DFT results

Q: What does PBEsol give for TlInS2-III (space group P6_3/mmc, No. 194) (+2% biaxial strain parallel to (11-20))?
A: The frequency of the lowest Γ-point optical mode (negative values denote imaginary frequencies) is 30.72 cm⁻¹.

Task: estimate the MACE-MPA-0 (machine-learned potential) result for ZrNb5 (space group P2/m).
Answer: Hill shear modulus 25.26 GPa and VRH Young's modulus 71.61 GPa

Q: What does PBEsol give for KAlGeO4 (space group P31c, No. 159) (in the KAlSiO4 lattice) (remark: doubtful)?
A: The hole conductivity effective mass (directional harmonic mean) is 2.193 m_0.

Q: What does r²SCAN give for ordered W0.5Mo0.5S3 (space group P4/mmm, No. 123)?
A: The theoretical density is 3.867 g cm⁻³, the average nearest-neighbor distance is 2.327 angstrom, the length of lattice vector a is 4.662 angstrom, the lattice parameter c is 9.330 angstrom and the mean distance d_avg of the 2 nearest atoms from the S site is 2.331 angstrom.

Task: estimate the PBE0@PBE result for ZnSnF6 (space group Pm, No. 6) (ε_biax = -4.5% in the (100) plane, all other strains zero).
Answer: computed bandgap 5.0 eV

Q: What does PBE0 give for W3SeO12 (space group Pmm2)?
A: The computed bandgap is 2.9 eV.

Q: What does r²SCAN+D3(BJ) give for ordered PtS0.75Se1.25 (space group P3m1, No. 156) (-1.2% biaxial strain parallel to (0001))?
A: The E(ε) − E(0) is 3.344 meV/atom and the ⟨σ_∥⟩ (tension positive) is -2.237 GPa.

Task: estimate the HSE06@PBE result for In6Se7 (space group P2_1/m, No. 11) (remark: doubtful: the step to a band edge, which was taken from another method's bands, may not hold here).
Answer: computed bandgap 0.6 eV
Experiment gives it a band gap of 0.34 eV (monoclinic, In6Te7 type, indirect).

Q: What does SevenNet-0+D3(BJ) (machine-learned potential) give for ordered WSe1.25Te0.75 (space group P3m1, No. 156) (-1.5% strain along [1-100], no Poisson relaxation)?
A: The E(ε) − E(0) is 1.972 meV/atom and the applied uniaxial stress (σ > 0 for tension) is -1.970 GPa.

Task: estimate the PBEsol result for PtCuAsS2 (space group Cmc2_1, No. 36) (-1.2% [010] uniaxial strain) (remark: doubtful).
Answer: DOS near E_F (about ±0.2 eV) 0.097 states/eV per atom

Q: What does PBEsol give for WC-type CrC (-3% biaxial strain parallel to (0001))?
A: The strain perpendicular to the (0001) plane is 1.603 %.

Task: estimate the PBEsol result for IrNi3GeSi3 (space group Pm, No. 6) (-0.75% biaxial strain parallel to (001)).
Answer: V/N 13 Å^3/atom

Task: estimate the LDA result for TiTa2Nb3N6 (space group P3m1, No. 156) (remark: doubtful: it includes the strain energy of another functional's geometry).
Answer: enthalpy of formation -1.6 eV/atom

Q: What does SevenNet-0 (machine-learned potential) give for Al3P2As (space group P3m1) (+1.5% uniaxial strain along [0001], other dimensions held)?
A: The frequency of the lowest Γ-point optical mode (negative values denote imaginary frequencies) is 86.44 cm⁻¹.

Q: What does EAM (force field) give for Pd3Fe (space group C2/m)?
A: The frequency of the lowest Γ-point optical mode (negative values denote imaginary frequencies) is 96.14 cm⁻¹.

Task: estimate the PBE+U result for Ag2FeF4 (space group P4_122, No. 91).
Answer: magnetization M 0.6 μ_B/atom

Q: What does PET-MAD-S 1.6 (machine-learned potential) give for Pt (space group Fm-3m)?
A: The Hill shear modulus is 29.00 GPa, the VRH Young's modulus is 83.25 GPa, the C11 is 242.2 GPa, the C12 is 201.1 GPa and the C44 is 36.50 GPa.
Measurements on it find a shear modulus of 64 GPa (approximate, sample dependent), a Young's modulus of 173 GPa (293 K, 99.9% Pt), a C11 of 358 GPa (fcc), a C12 of 254 GPa (extrapolated to 0 K) and a C44 of 76.5 GPa (fcc).

Q: What does PBEsol give for Na2PtH4 (space group I4/mmm, No. 139) (remark: doubtful)?
A: The hole conductivity effective mass (directional harmonic mean) is 2.007 m_0.

Q: What does PBEsol give for zircon-type YAsO4 (space group I41/amd) (remark: doubtful: it includes the strain energy of another functional's geometry)?
A: The enthalpy of formation is -2.4 eV/atom.

Task: estimate the HSE06@PBE result for zinc-blende ZnS (space group F-43m) (+3% biaxial strain in the (001) plane, other dimensions held).
Answer: computed direct band gap 2.814 eV
Experimentally, unstrained ZnS (zincblende, F-43m) has a band gap of 3.8 eV (direct).

Task: estimate the PBE result for RhCo4 (space group I4/mmm, No. 139).
Answer: magnetization M 1.4 μ_B/atom

Task: estimate the PBEsol result for LuGaO3 (space group C2/m, No. 12).
Answer: computed direct band gap 2.780 eV

Task: estimate the PBEsol result for TiSi3O8 (space group C2/m).
Answer: V/N 8 Å^3/atom

Task: estimate the PBE result for ZnSnPAs (space group R3m, No. 160).
Answer: length of lattice vector a 4.138 angstrom, lattice parameter c 20.06 angstrom, theoretical density 4.855 g cm⁻³ and average nearest-neighbor distance 2.490 angstrom